First-principles data

Calculations on rhombohedral NiMo3Zr2 (R-3m) with r²SCAN yield a volume per atom of 17 Å³ per atom.
With r²SCAN, we obtain for orthorhombic WHf2Si2Ge (Cmmm) a volume per atom of 17 Å³ per atom.
Calculations on ReB3 (R-3m) with PBEsol yield a volume per atom of 9 Å³ per atom.
Calculations on VGe2 (P6222) with MACE-MPA-0 (machine-learned potential) yield a volume per atom of 15 Å³ per atom.
Calculations on triclinic C10H5ClO3 (P-1) (at 6 GPa) with MACE-MPA-0+D3(BJ) (machine-learned potential) (remark: doubtful: it relaxed to a cell whose proportions differ from the given one's by over 8%) yield a volume per atom of 9 Å³ per atom. In the lab, C10H5ClO3 (P-1) at ambient pressure shows a volume of 11.05 Å³/atom (100 K, diffraction).
With HSE06+D3, we obtain for C28F14S2 (P-1) a volume per atom of 13 Å³ per atom.
With SCAN+rVV10, we obtain for C14H10N2 (P21/c) (at 1 GPa) a volume per atom of 8 Å³ per atom. When C14H10N2 (P21/c) at ambient pressure is measured, the volume is 9.51 Å³/atom (296 K, diffraction).
With PET-MAD-S 1.6 (machine-learned potential), we obtain for cubic Cu4YLi (F-43m) a volume per atom of 15 Å³ per atom.
Calculations on ScTa6Nb2 (P-3m1) (+2% uniaxial strain along [11-20]) with PET-OMat-S (machine-learned potential) yield a volume per atom of 19 Å³ per atom.
Calculations on PbH3BrClF (Pnma) with rVV10 yield a volume per atom of 20 Å³ per atom.
Calculations on tetragonal SnO (I4/m) (+2.4% biaxial strain in the (100) plane) with r2SCAN+rVV10 yield a volume per atom of 22 Å³ per atom. Experiment gives unstrained SnO (P4/nmm) a volume of 17.48 Å³/atom (diffraction).
With PBEsol, we obtain for Ba2LuBiO6 (P4/mmm) (P4/mmm order with 33% unlike pairs) a volume per atom of 16 Å³ per atom.
Calculations on orthorhombic CoAg4 (Ibam) (-0.75% uniaxial strain along [100]) with r²SCAN yield a volume per atom of 17 Å³ per atom.
With SevenNet-0 (machine-learned potential), we obtain for Y5Ti3N8 (R-3m) a volume per atom of 13 Å³ per atom.
With r2SCAN+rVV10, we obtain for orthorhombic NiPt4Co5 (Pmmm) a volume per atom of 13 Å³ per atom.
With PBEsol, we obtain for orthorhombic ZnCd3Se3Te (Pmm2) a volume per atom of 28 Å³ per atom.
With PBEsol, we obtain for monoclinic Zn3LiKO4 (Cm) (+1% biaxial strain in the (001) plane) a volume per atom of 12 Å³ per atom.
With OFR2, we obtain for CoNi2Al3 (P4/mmm) a volume per atom of 12 Å³ per atom.
With EAM (force field), we obtain for trigonal Cu3Ti2Ta2 (P3m1) a volume per atom of 15 Å³ per atom.
Calculations on cubic CuPd7 (Fm-3m) with GFN1-xTB (tight binding) yield a volume per atom of 15 Å³ per atom.
Calculations on orthorhombic HfLaNO2 (Pmma) with r2SCAN+rVV10 yield a volume per atom of 14 Å³ per atom.
With HSE06, we obtain for GaBiTa2O8 (Cm) a volume per atom of 13 Å³ per atom.
With r2SCAN+rVV10, we obtain for orthorhombic Cr2BaO5 (Pmmn) (+3% uniaxial strain along [001]) a volume per atom of 14 Å³ per atom.
Calculations on TaP (I41md) (-0.8% uniaxial strain along [110]) with HSE06 yield a volume per atom of 16 Å³ per atom.
With MACE-MPA-0 (machine-learned potential), we obtain for tetragonal In2Sr3O6 (I4/mmm) (+1.5% biaxial strain in the (001) plane) a volume per atom of 17 Å³ per atom.
Calculations on rhombohedral Co9MoTa2 (R3m) with LDA yield a volume per atom of 11 Å³ per atom.
With PBEsol, we obtain for monoclinic Al4Pt3CoNb4 (Pm) a volume per atom of 15 Å³ per atom.
Calculations on La2Cu2Se5 (P42/m) with MACE-MPA-0 (machine-learned potential) yield a volume per atom of 25 Å³ per atom.
With PBEsol, we obtain for tetragonal CrCs2ClBr5 (I4mm) (spins alternating (101) planes) a volume per atom of 32 Å³ per atom.
Calculations on Zn2Sn2AsP2Sb (P1) with PET-MAD-S 1.6 (machine-learned potential) yield a volume per atom of 25 Å³ per atom.
Calculations on rhombohedral In4TlI5 (R-3m) with WC yield a volume per atom of 39 Å³ per atom.
With PBEsol, we obtain for beta-Cr2N (P-31m) a volume per atom of 9 Å³ per atom. In experiments on it, the volume is 9.97 Å³/atom (diffraction).